crystal, symmetry, system, measured, theory, remark, result
Ti2RuCu, P4mm, -, -, r2SCAN+D3(BJ), -, density of electronic states g(E) within roughly 0.2 eV on either side of the Fermi level 0.863 states/eV per atom; mean magnitude of the group velocity on the Fermi surface 2.869 10⁵ m/s
MgPb2S2Se, I4/mmm, -, -, PET-OMAD-S (machine-learned potential), -, Voigt–Reuss–Hill shear modulus 16.71 GPa; E_Hill 45.27 GPa; C11 87.23 GPa; C12 51.75 GPa; C13 19.90 GPa; C33 110.3 GPa
HfPtSi, F-43m, under biaxial strain of +2.4% in the (001) plane, -, vdW-DF-C09, -, calculated E_g^dir 1.925 eV
ordered GaP0.25As0.75, P-43m, -, -, PET-OMAD-S (machine-learned potential), -, Voigt–Reuss–Hill shear modulus 38.83 GPa; E_Hill 97.63 GPa; C11 101.5 GPa; C12 49.73 GPa; C44 50.97 GPa; ν (Hill average) 0.257
WNbSi4, P4/mmm, -, -, PBEsol, -, formation energy -0.5 eV per atom
2H-stannic sulfide, P-3m1, under biaxial strain of -0.5% in the (0001) plane, -, PBE+D3(BJ), doubtful, strain along the (0001) plane normal 0.685 %
fcc calcium metal, Fm-3m, -, "volume = 43.93 Å³/atom (298 K, diffraction)", PET-OMAD-S (machine-learned potential), -, volume per atom 40 Å³/atom
α-Zr2N2S, -, "(0001) plane strained biaxially by +2%, remaining dimensions unchanged", -, PET-MAD-S 1.6 (machine-learned potential), -, elastic strain energy 14.40 meV per atom; average of the two in-plane principal stresses (tension taken as positive) 7.554 GPa